Compound & Symmetry & Case & experiment & Method & Computed band gap [eV] \\
\hline
Al$_2$ScB$_3$N$_6$ & P$\bar{6}$m2 & on the lattice of GaAl2B3N6 & - & rVV10 & 0.00 \\
FeLaO$_3$ & Pm$\bar{3}$m & at 3 GPa & - & PBE & 0.00 \\
Sn3S2Se4 & - & sheet, +0.8% biaxial strain in its plane & - & PBEsol & 0.85 \\
HfNb4C2N3 & R3m & -1.6% biaxial strain in the (0001) plane & - & PBEsol & 0.00 \\
TiSrO$_3$ & R3m & on the lattice of BaTiO3 & unstrained TiSrO3 (cubic perovskite, Pm-3m): band gap = 3.3 eV (indirect, approximate) & r2SCAN & 2.86 \\
Al$_2$GaBN$_4$ & P$\bar{6}$m2 & at 1 GPa & - & PBEsol+D3(BJ) & 2.07 \\
Sc2Ge3Te6 & R3m & +2% biaxial strain in the (0001) plane, other dimensions held & - & rVV10 & 0.00 \\
ordered IrGe$_{0.25}$Si$_{0.75}$ & R3 & on the lattice of Co4GeSi3 & - & SCAN & 0.00 \\
Ti$_2$AlKO$_6$ & Amm2 & - & - & r2SCAN0 & 5.76 \\
ordered Hf$_{0.5}$Zr$_{0.5}$O$_2$ & P2$_1$/m & on the lattice of HfTiO4 & - & PBE0 & 7.10 \\
TiNaKO$_3$ & C2/c & - & - & PBE & 3.73 \\
In$_3$Ag$_7$ & P3m1 & -2.25% biaxial strain in the (0001) plane, other dimensions held & - & LDA & 0.00 \\
MoW$_2$Ti$_2$S$_{10}$ & - & nanosheet, on the lattice of Nb2W2MoS10 & - & HSE06 & 0.46 \\
cubic BaTiO3 & Pm-3m & - & band gap = 3.41 eV (thermal gap from high-temperature equilibrium conductivity (above 600 C), conductivity minimum vs PO2) & r2SCAN & 2.19 \\
B1 LiCl & - & - & band gap = 9.5 eV (approximate, exciton absorption not clearly separated, optical absorption) & r2SCAN+D3(BJ) & 7.60 \\
SnHfS$_3$Se & P3m1 & +2.4% uniaxial strain along [1-100], other dimensions held & - & PBE & 0.49 \\
cubic SnSrO$_3$ & - & - & SnSrO3 (Pnma): optical gap = 3.88 eV (298 K, direct allowed, undoped sample, UV-visible absorption) & PBE & 1.42 \\
ordered Al$_{0.5}$Ga$_{0.5}$P$_{0.25}$Sb$_{0.75}$ & Amm2 & - & - & HSE06@PBE & 0.79 \\
SnAg$_2$Cl$_6$ & Fm$\bar{3}$m & on the lattice of K2SnCl6 & - & PBEsol & 1.58 \\
PtMoS4 & P2/m & at 2 GPa & - & r2SCAN+rVV10 & 0.00 \\
ordered GeS$_{0.5}$Te$_{0.5}$ & Cm & -1.5% biaxial strain in the (100) plane & - & PBE0@PBE & 1.13 \\
BaGeF$_6$ & R$\bar{3}$m & +0.8% biaxial strain in the (0001) plane & - & TPSS & 6.14 \\
tetragonal Ru$_2$Si$_3$ & - & -3% uniaxial strain along [001] & unstrained Ru2Si3 (high-temperature, P-4c2): band gap = 0.44 eV (thermal gap) & HSE06@PBE & 0.70 \\
ordered ZnS$_{0.75}$Se$_{0.25}$ & Pm & +1.5% uniaxial strain along [001] & - & mBJ & 3.28 \\
PbSnMgBr$_6$ & P312 & at 8 GPa & - & GLLB-SC & 2.62 \\
CaHgP & P-62m & - & - & PBE & 0.00 \\
ordered WSe$_{0.5}$Te$_{1.5}$ & P3m1 & P3m1 order with 7% unlike pairs & - & vdW-DF-cx & 0.69 \\
PdMoSe4 & P2/m & on the lattice of PtMoSe4 & - & r2SCAN & 0.00 \\
InGa2As3 & P3m1 & - & - & r2SCAN0 & 1.59 \\
rutile-type TaO$_2$ & - & -0.5% biaxial strain in the (001) plane & TaO2 (P42/mnm): band gap = 0.3 eV (film, spectroscopic ellipsometry) & PBE & 0.00 \\
ordered Sn$_{0.5}$Si$_{0.5}$O$_2$ & C222$_1$ & - & - & HSE06 & 4.85 \\
fcc Ru & - & - & Ru (P63/mmc): band gap = 0 eV (a metal, no gap) & vdW-DF2 & 0.00 \\